DFT results

Calculations on cubic Cs$_2$KMnF$_6$ with DFT (r2SCAN) yield a computed least direct gap of 1.22 eV.
Calculations on magnesite (MgCO3) [R-3c] with optB86b-vdW yield a volume of 9.4 Å³/atom. As measured, MgCO3 (R-3c) has a volume of 9.29 Å³/atom (diffraction).
With rVV10, we obtain for PrAlO3 [R-3c] a bulk modulus of 186 GPa.
Calculations on Co2 Si1 Ti1 [Fm-3m] with RPBE yield a net moment of 0.50 μB/atom. In the lab, Co2 Si1 Ti1 (Fm-3m) shows a saturation moment per atom of 0.4725 μB (polycrystal, 2 K, SQUID-VSM saturation magnetization).